Simulation summary

r²SCAN+rVV10 predicts that Li7Ca2N (P2/m) has a formation enthalpy of -0.3 eV atom⁻¹. DFT (r2SCAN) gives Mg2TiO4 (Pbam) a formation enthalpy of -3.1 eV atom⁻¹. Measurements on Mg2TiO4 (Fd-3m) find a formation enthalpy of -2164 kJ/mol, or -3.2041 eV/atom (298 K). DFT (r2SCAN) gives Na2Ba2Pt12Ga3 (C2/m) a formation enthalpy of -0.6 eV atom⁻¹. DFT (r2SCAN) predicts that RbPdF6 (R-3) has a V/N of 15 Å³ per atom. DFT (r2SCAN) predicts that Li2Ni3MnO8 (R-3m) has a maximum magnetic moment on an individual atom of 2.48 Bohr magnetons, a magnetisation μ0M of 0.26 T, a magnitude of the spin polarization at the Fermi level of 64 % and an energy of the lowest non-ferromagnetic order relative to the ferromagnetic state of -17.6 meV per magnetic atom. r²SCAN+rVV10 gives AuScF6 (Cmcm) a calculated bandgap energy of 2.7 eV. DFT (r2SCAN) gives BaMg2Sb2 (P-3m1) a V/N of 33 Å³ per atom. In the lab, it shows a volume of 31.92 Å³/atom (diffraction). DFT (PBE) predicts that VFe4Zn3C (P4/mmm) has a formation enthalpy of 0.0 eV atom⁻¹.